Calculated properties

Al2GeNi9 (P4/mmm) ((100) in-plane biaxial strain of +1.5%) was studied in r2SCAN (remark: doubtful), where its average DOS within approximately ±0.4 eV of the Fermi level equals 0.602 states/eV per atom and its electron spin polarization in an energy window around EF equals -44.87 %.

CPb3 (Pm) (-3.6% axial strain in the [100] direction) was studied in PBE, where its average DOS within approximately ±0.4 eV of the Fermi level equals 0.372 states/eV per atom.

Within r2SCAN, B2Ba2CuO6 (R-3m) (P = 12 GPa) is found to have an average DOS within approximately ±0.4 eV of the Fermi level of 0.191 states/eV per atom, an electron spin polarization in an energy window around EF of -99.89 % and a largest atomic spin magnetic moment of 0.691 μB.

Within r2SCAN+rVV10, RbTa2O5 (Cmmm) is found to have an average DOS within approximately ±0.4 eV of the Fermi level of 0.174 states/eV per atom.

MnPt6Ni5 (P4/mmm) (+2% biaxial strain in the (001) plane, other dimensions held) was studied in PBE, where its average DOS within approximately ±0.4 eV of the Fermi level equals 1.375 states/eV per atom, its electron spin polarization in an energy window around EF equals -41.01 %, its largest atomic spin magnetic moment equals 3.781 μB and its avg. in-plane stress (+ = tension) equals 7.972 GPa.

Within optB88-vdW, NbS3TeW (Pm) ((001) in-plane biaxial strain of -0.5%) (remark: doubtful) is found to have an average DOS within approximately ±0.4 eV of the Fermi level of 0.512 states/eV per atom.

Hf3Co4Ni2Si6 (F222) (+0.5% biaxial strain in the (001) plane) was studied in PBE, where its average DOS within approximately ±0.4 eV of the Fermi level equals 0.630 states/eV per atom.

Within LAK, Ta3V8W (R3m) is found to have an average DOS within approximately ±0.4 eV of the Fermi level of 0.725 states/eV per atom.

AuI4In (P-3m1) was studied in r2SCAN, where its average DOS within approximately ±0.4 eV of the Fermi level equals 0.797 states/eV per atom.

Hf2S2Se6TiZr (Cm) ((100) plane strained biaxially by +1.5%, remaining dimensions unchanged) was studied in rev-vdW-DF2, where its average DOS within approximately ±0.4 eV of the Fermi level equals 0.179 states/eV per atom, its strain energy equals 3.988 meV per atom and its avg. in-plane stress (+ = tension) equals 1.931 GPa.

Within PBEsol, Mn4Ni3Pd (Im-3m) (P = 4 GPa) is found to have an average DOS within approximately ±0.4 eV of the Fermi level of 0.810 states/eV per atom and a largest atomic spin magnetic moment of 3.210 μB.

SbB3N4 (Pmm2) (at 1.5 GPa) was studied in GFN1-xTB (tight binding), where its average DOS within approximately ±0.4 eV of the Fermi level equals 0.128 states/eV per atom.

dimolybdenum carbide (Fd-3m) was studied in WC, where its average DOS within approximately ±0.4 eV of the Fermi level equals 0.561 states/eV per atom.

Within r2SCAN, Al3B5N8 (P3m1) is found to have an average DOS within approximately ±0.4 eV of the Fermi level of 0.166 states/eV per atom.

ordered Sn0.25Si1.75C (P3m1) was studied in GFN1-xTB (tight binding), where its average DOS within approximately ±0.4 eV of the Fermi level equals 0.222 states/eV per atom.

Within r2SCAN, sodium iridate (C2/m) (+2.4% axial strain in the [010] direction) is found to have an average DOS within approximately ±0.4 eV of the Fermi level of 0.334 states/eV per atom, an electron spin polarization in an energy window around EF of -64.01 % and a largest atomic spin magnetic moment of 0.452 μB. When unstrained Na2IrO3 (C2/m) is measured, the ordered moment is 0.22 μB (single crystal, for Ir, single-crystal neutron diffraction).